- Al<sub>8</sub>Fe<sub>4</sub>Hf (I4/mmm, #139), P = 2.5 GPa: HSE06 mean density of states in a window of roughly ±0.4 eV centred on E<sub>F</sub> 0.306 states/eV per atom, spin polarization near the Fermi level -13.26 %, maximum site-projected spin moment 2.357 Bohr magnetons
- Cu<sub>2</sub>Fe<sub>3</sub>Ni<sub>3</sub> (Cmmm, #65): TM net spin moment 1.28 μB per atom
- SnTi<sub>4</sub>S<sub>10</sub> (C2/m, #12), (001) plane strained biaxially by +3.6%, remaining dimensions unchanged: HSE06+D3 mean nearest-neighbour distance 2.410 angstrom, shortest bond length from Ti to its first coordination sphere 2.349 angstrom, distance from Ti to its farthest first-shell neighbor 2.532 angstrom
- CoTa<sub>8</sub> (I4/mmm, #139): PBEsol K<sub>0</sub> 213 GPa
- Zn<sub>4</sub>Pt<sub>4</sub>RhIr<sub>3</sub>Zr<sub>4</sub> (P-43m, #215): MACE-MPA-0 (machine-learned potential) stiffness matrix element C11 119.1 GPa, stiffness matrix element C12 200.3 GPa, stiffness matrix element C44 68.91 GPa
- Sc3CuPd (P2/m): PBEsol volume 19.6 Å^3/atom
- ordered Ga<sub>0.5</sub>Al<sub>0.5</sub>P<sub>0.5</sub>As<sub>0.5</sub> (Pmm2, #25): RPA@r2SCAN heat of formation -0.59 eV per atom
- AuBaF<sub>5</sub> (P-1, #2): PBEsol lowest zone-center optical phonon frequency (negative if imaginary) -46.35 cm-1, mean high-frequency relative permittivity 2.374, static refractive index n(0) averaged over directions 1.541
- lanthanum copper oxytelluride (P4/nmm, #129): PBEsol (remark: without LO-TO splitting) highest Γ-point phonon frequency 403 cm-1
- Bi2WO6 (C2/m): r²SCAN volume 13.9 Å^3/atom [experiment: volume 14.40 Å³/atom (diffraction)]
- C<sub>3</sub>H<sub>5</sub>AuFAs (P2<sub>1</sub>/m, #11): rVV10 (remark: without LO-TO splitting) highest Γ-point phonon frequency 3103 cm-1
- Ta<sub>2</sub>BaSe<sub>2</sub>S<sub>4</sub> (Cm, #8): r²SCAN volume 28.0 Å^3/atom
- GaCrF<sub>6</sub> (R-3, #148), with the lattice vectors of CrAlF<sub>6</sub>: PBEsol mean nearest-neighbour distance 1.896 angstrom
- 1T-niobium diselenide: rev-vdW-DF2 volume 21.5 Å^3/atom [experiment: NbSe2 (P-6m2): volume 22.24 Å³/atom (diffraction)]
- AlPd<sub>3</sub>SnNi (P-6m2, #187): HSE06 (remark: doubtful: it includes the strain energy of another functional's geometry) heat of formation -0.64 eV per atom
- CrTaNbN3 (P3m1): PBEsol theoretical energy band gap 0.00 eV
- ordered Cs<sub>0.25</sub>Li<sub>0.75</sub>TaSe<sub>3</sub> (Im-3, #204): MACE-MPA-0 (machine-learned potential) heat of formation -0.70 eV per atom
- MoTi<sub>3</sub>Si<sub>4</sub> (Pmmm, #47): r²SCAN heat of formation -0.42 eV per atom
- Nb<sub>2</sub>VCr<sub>2</sub>N<sub>5</sub> (P-1, #2), C2/m-type ordering: HISS theoretical energy band gap 0.00 eV
- K<sub>6</sub>AsBi (P-6m2, #187): HSE06 volume 41.7 Å^3/atom
- Li<sub>2</sub>RbBrCl<sub>2</sub> (Immm, #71), -0.8% [010] uniaxial strain: N12-SX theoretical smallest direct gap 6.189 eV
- ordered Mg<sub>2</sub>Si<sub>0.5</sub>Ge<sub>0.5</sub>O<sub>4</sub> (F-43m, #216), +0.75% (001) biaxial strain: HSE06 volume 9.8 Å^3/atom
- ordered BiSb<sub>2</sub>O<sub>4</sub>Br<sub>0.5</sub>Cl<sub>0.5</sub> (I4/mmm, #139): SevenNet-l3i5 (machine-learned potential) stiffness matrix element C44 9.05 GPa, Voigt-Reuss-Hill Poisson ratio ν<sub>VRH</sub> 0.309, isotropic aggregate V<sub>P</sub> 3.492 km s⁻¹, shear sound speed (polycrystalline) 1.836 km s⁻¹, Debye temperature from elastic wave velocities 237.8 K
- Cs2Na2HfSe4 (C222): PBE0 theoretical smallest direct gap 4.298 eV
- MoCo5Al2 (R-3m): PBEsol (remark: doubtful) lowest zone-center optical phonon frequency (negative if imaginary) 133.8 cm-1
- NbRu5NiAl5 (I-4m2): HSEsol+SOC theoretical energy band gap 0.00 eV
- Ag<sub>2</sub>BaSiS<sub>3</sub>Se (P1, #1): r²SCAN lattice parameter a 6.279 angstrom, unit-cell edge length b 6.317 angstrom, length of lattice vector c 6.321 angstrom, density ρ 4.813 g/cm³, mean nearest-neighbour distance 2.385 angstrom
- C<sub>8</sub>H<sub>4</sub>As<sub>2</sub> (P2<sub>1</sub>/c, #14), P = 4.5 GPa: rVV10 distance from As to its farthest first-shell neighbor 1.738 angstrom, relative volume change -21.70 %
- In<sub>5</sub>Au<sub>3</sub>Ag<sub>3</sub>Pd (P3m1, #156): PBEsol volume 21.1 Å^3/atom
- C<sub>5</sub>H<sub>5</sub>ClIN (P2<sub>1</sub>/m, #11): MGGAC theoretical smallest direct gap 2.700 eV
- BaSbAs<sub>2</sub> (C2/m, #12), P = 2 GPa: r²SCAN mean density of states in a window of roughly ±0.2 eV centred on E<sub>F</sub> 0.069 states/eV per atom
- RaMoF6 (R-3m), -2% biaxial strain in the (11-20) plane: HSE06 net spin moment 0.25 μB per atom